Calculations on WMo3Te8 (Imm2) (+1.2% uniaxial strain along [010]) with rev-vdW-DF2 yield a cell parameter a of 3.532 angstrom, a cell length b of 28.47 angstrom, a c-axis lattice parameter of 6.118 angstrom, a ρ_calc of 8.056 g cm⁻³, an average nearest-neighbor distance of 2.733 angstrom and a shortest W nearest-neighbour distance of 2.734 angstrom. Calculations on LiNbO₂ (P3m1) (at 4 GPa) with PBE+D3(BJ) yield a cell parameter a of 2.867 angstrom, a c-axis lattice parameter of 21.21 angstrom, a ρ_calc of 5.798 g cm⁻³, an average nearest-neighbor distance of 2.048 angstrom, a shortest O nearest-neighbour distance of 1.915 angstrom and a maximum distance from O to its first-shell neighbors of 2.147 angstrom. Calculations on Nb₂CrSe₄ (C2/m) (-1% uniaxial strain along [100]) with DFT-PBEsol (remark: doubtful) yield a cell parameter a of 13.19 angstrom, a cell length b of 3.349 angstrom, a c-axis lattice parameter of 6.256 angstrom, a ρ_calc of 7.362 g cm⁻³, an average nearest-neighbor distance of 2.474 angstrom and a shortest Nb nearest-neighbour distance of 2.550 angstrom. Measurements on Nb2CrSe4 (C2/m) find a = 14.03, b = 3.481, c = 6.28 Å (diffraction, on the paper's own axes). Calculations on Ag2LiScCl6 (Fm-3m) (at 6 GPa) with DFT-PBE yield a cell parameter a of 9.380 angstrom, a ρ_calc of 3.866 g cm⁻³ and an average nearest-neighbor distance of 2.511 angstrom. Calculations on SnSiO₄ (P2) (-1.5% uniaxial strain along [010]) with DFT-PBEsol yield a cell parameter a of 5.771 angstrom, a cell length b of 5.170 angstrom, a c-axis lattice parameter of 8.404 angstrom, a ρ_calc of 4.229 g cm⁻³, an average nearest-neighbor distance of 1.718 angstrom and a shortest Si nearest-neighbour distance of 1.621 angstrom. With DFT-PBEsol, we obtain for Ag₂Au (P6₃/mmc) (at 6 GPa) a cell parameter a of 4.572 angstrom, a c-axis lattice parameter of 5.445 angstrom, an average nearest-neighbor distance of 2.667 angstrom and an average Ag-site bond length (first coordination sphere) of 2.891 angstrom. With DFT-PBEsol, we obtain for BaSrTi2O6 (Fm-3m) a cell parameter a of 7.871 angstrom, a ρ_calc of 5.675 g cm⁻³ and an average nearest-neighbor distance of 2.131 angstrom. Calculations on Fe₃Co₄Pt (Cmmm) with DFT-PBEsol yield a cell parameter a of 6.078 angstrom, a cell length b of 7.855 angstrom, a c-axis lattice parameter of 3.888 angstrom, a ρ_calc of 10.71 g cm⁻³, an average nearest-neighbor distance of 2.431 angstrom and a shortest Pt nearest-neighbour distance of 2.483 angstrom. Calculations on CuAl2-type CrSb₂ (spins ferromagnetic) with DFT-PBE yield a cell parameter a of 6.545 angstrom, a c-axis lattice parameter of 5.773 angstrom, a ρ_calc of 7.939 g cm⁻³ and an average nearest-neighbor distance of 2.854 angstrom. In the lab, CrSb2 (loellingite, Pnnm) shows a density of 7.24 g/cm³. With DFT-r2SCAN, we obtain for In₅Bi₃ (I4/mcm) a cell parameter a of 8.404 angstrom, a c-axis lattice parameter of 13.11 angstrom, a ρ_calc of 8.617 g cm⁻³, an average nearest-neighbor distance of 3.208 angstrom, a shortest In nearest-neighbour distance of 3.175 angstrom and a maximum distance from In to its first-shell neighbors of 3.886 angstrom. Experiment gives it a = 8.544, c = 12.68 Å (X-ray powder diffraction). Calculations on NiAs₂O₆ (P3̄1m) with DFT-PBE yield a cell parameter a of 4.851 angstrom, a c-axis lattice parameter of 4.482 angstrom, a ρ_calc of 5.536 g cm⁻³ and an average nearest-neighbor distance of 1.893 angstrom. Experimentally, it has a = 4.758, c = 4.435 Å (neutron powder diffraction). Calculations on SrMg₂As₂ (P3̄m1) with DFT-PBE yield a cell parameter a of 4.443 angstrom, a c-axis lattice parameter of 7.447 angstrom, a ρ_calc of 3.731 g cm⁻³ and an average nearest-neighbor distance of 2.799 angstrom. Calculations on β-Si₃N₄ (P6₃/m) (-1.5% uniaxial strain along [0001]) with DFT-PBEsol yield a cell parameter a of 7.670 angstrom, a c-axis lattice parameter of 2.875 angstrom, a ρ_calc of 3.180 g cm⁻³, an average nearest-neighbor distance of 1.735 angstrom, a shortest Si nearest-neighbour distance of 1.735 angstrom and a maximum distance from Si to its first-shell neighbors of 1.745 angstrom. As measured, unstrained Si3N4 (P63/m) has a = 7.601, c = 2.906 Å (200 K, diffraction). As measured, unstrained Si3N4 (β, P63/m) has a density of 3.1 g/cm³ (ceramic, hot-pressed). With DFT (LDA), we obtain for RhCu₃Al₈ (C2) a cell parameter a of 7.596 angstrom, a cell length b of 5.974 angstrom, a c-axis lattice parameter of 7.771 angstrom, a ρ_calc of 4.910 g cm⁻³, an average nearest-neighbor distance of 2.475 angstrom and an interaxial angle β in the conventional cell of 102.3 °. With DFT-PBEsol, we obtain for Ti₃NiSi₄ (Pm) (at 7.5 GPa) a cell parameter a of 4.898 angstrom, a cell length b of 3.886 angstrom, a c-axis lattice parameter of 5.671 angstrom, a ρ_calc of 4.992 g cm⁻³, an average nearest-neighbor distance of 2.408 angstrom and a shortest Si nearest-neighbour distance of 2.268 angstrom. Calculations on TmMo₂Ni₁₀ (Immm) with DFT-PBE yield a cell parameter a of 4.652 angstrom, a cell length b of 8.337 angstrom and a c-axis lattice parameter of 8.442 angstrom.